Simulation summary

compound	space group	case	theory	remark	result	measured
MnRu2Ge	Fm-3m	-	r2SCAN	not the ground state	lowest optical phonon at the zone centre (negative if imaginary) 193.2 cm⁻¹	-
rhombohedral GaIn2BiO6	R3, rhombohedral	-	r2SCANh	-	calculated smallest direct gap 3.580 eV	-
BaMnPbAs	Imm2	-	vdW-DF-cx	-	density of states at the Fermi level 0.516 states/eV per atom; largest spin moment on one atom 3.682 μB	-
Sn4S5Se3	P3m1	-	PET-OMat-S+D3(BJ) (machine-learned potential)	-	volume 24 Å³/atom	-
tetragonal MgSnO2	P4mm, tetragonal	-	PBE+D3(BJ)	doubtful	hole mass (harmonic mean over directions) 1.686 m_e	-
Ag3In	P-3m1	+2.4% biaxial strain in the (0001) plane	r2SCAN	-	lattice constant a 3.100 Å; lattice constant c 9.333 Å; density 9.371 g/cm³; mean distance to the nearest neighbour 2.909 Å; shortest distance from In to its first shell of neighbours 3.006 Å; longest distance from In to its first shell of neighbours 3.100 Å	-
orthorhombic MgSiN2	Pna2_1, orthorhombic	-	PET-OMat-S+D3(BJ) (machine-learned potential)	-	volume 11 Å³/atom	-
hexagonal Sn3Zr5Se	P6_3/mcm, hexagonal	(0001) in-plane biaxial strain of -0.8%	PBEsol	-	lattice constant a 8.474 Å; lattice constant c 6.014 Å; density 7.915 g/cm³; mean distance to the nearest neighbour 2.826 Å; shortest distance from Zr to its first shell of neighbours 2.682 Å; longest distance from Zr to its first shell of neighbours 3.213 Å	-
tetragonal rutile SnO2	-	-1.5% uniaxial deformation along [001]	PBE0@PBE	-	calculated smallest direct gap 3.583 eV	SnO2 (P42/mnm): band gap = 3.5 eV (n-type electrode)
trigonal Cd2STe	P3m1, trigonal	-1% uniaxial deformation along [11-20]	Stillinger-Weber (force field)	-	energy relative to the unstrained cell 0.597 meV/atom; uniaxial stress, positive in tension -0.656 GPa	-
hexagonal Nb2SrBa3O9	P6_3/mmc, hexagonal	(0001) in-plane biaxial strain of -1.5%	PBE	-	calculated smallest direct gap 3.494 eV	-
tetragonal Hf3PbBa2O9	P4/mmm, tetragonal	under 5 GPa	PET-MAD-S 1.6 (machine-learned potential)	-	volume 14 Å³/atom	-
rhombohedral Ti2ZnNiO6	R3, rhombohedral	-	WC	-	largest spin moment on one atom 1.517 μB	-
TiWMoSi6	Fmm2	-	PBE+SOC	-	density of states within about 0.2 eV of the Fermi level 0.322 states/eV per atom	-
hexagonal ZrN	P6_3/mmc, hexagonal	-	rev-vdW-DF2	without LO-TO splitting	highest zone-center phonon 631 cm-1	-
ZrTiS2Se2	P3m1	-	PBE+D3(BJ)	-	formation energy -1.4 eV/atom	-
monoclinic AgLiF4	P2_1/c, monoclinic	-	PBEsol	-	shortest distance from F to its first shell of neighbours 1.909 Å; longest distance from F to its first shell of neighbours 2.084 Å	-
cubic AgRuO3	Fd-3m, cubic	-	LDA	-	lattice constant a 9.888 Å; density 7.062 g/cm³; mean distance to the nearest neighbour 2.012 Å	-
InGaY2N4	P-42m	-	PBE	-	volume 16 Å³/atom	-
tetragonal Ba8Sb4OH2	I4/mmm, tetragonal	(001) in-plane biaxial strain of +2.4%	PET-OMat-S (machine-learned potential)	-	volume 36 Å³/atom	-
trigonal GeSi2	P-3m1, trigonal	-	MACE-MPA-0 (machine-learned potential)	-	volume 21 Å³/atom	-
tetragonal AlAgPtRu2	I4mm, tetragonal	+3% uniaxial deformation along [110]	WC	-	volume 15 Å³/atom	-
rhombohedral TiZr2Hf2O10	R-3m, rhombohedral	-	PBEsol	-	formation energy -3.4 eV/atom	-
NaLiSO	P3m1	at 10 GPa	PBE	-	volume 14 Å³/atom	-
SnVSe4	-	nanosheet	PBE	doubtful	spin polarisation near the Fermi level 49.59 %	-
rhombohedral Al4In3P3As4	R3m, rhombohedral	(0001) in-plane biaxial strain of -1.6%	PET-OMAD-S+D3(BJ) (machine-learned potential)	-	energy relative to the unstrained cell 5.455 meV/atom; mean in-plane stress, positive in tension -2.396 GPa	-
tetragonal Cs3BrI2	I4/mmm, tetragonal	-	SevenNet-l3i5 (machine-learned potential)	-	lowest optical phonon at the zone centre (negative if imaginary) 12.08 cm⁻¹	-
TaNbCN	Cm	-1.2% uniaxial strain along [100]	PBE	-	lattice constant a 7.650 Å; lattice constant b 3.012 Å; lattice constant c 5.183 Å; density 11.13 g/cm³; mean distance to the nearest neighbour 2.215 Å; shortest distance from Nb to its first shell of neighbours 2.228 Å	-
rock-salt YN	-	(001) in-plane biaxial strain of +0.8%	GW (G0W0@PBEsol)	-	calculated smallest direct gap 1.163 eV	unstrained YN (Fm-3m): smallest direct gap = 1.45 eV (powder, optical absorption edge)
Pb3Zr2SnO9	P4/mmm	at 3 GPa	r2SCAN	-	volume 14 Å³/atom	-
trigonal Ti2SSe2Te	P3m1, trigonal	-	rev-vdW-DF2	-	lattice constant a 3.481 Å; lattice constant c 12.95 Å; density 5.051 g/cm³; mean distance to the nearest neighbour 2.562 Å; shortest distance from Te to its first shell of neighbours 2.813 Å; longest distance from Te to its first shell of neighbours 2.813 Å	-
rhombohedral CoRuSi4	R-3m, rhombohedral	-	SCAN	doubtful: it includes the strain energy of another functional's geometry	formation energy -0.3 eV/atom	-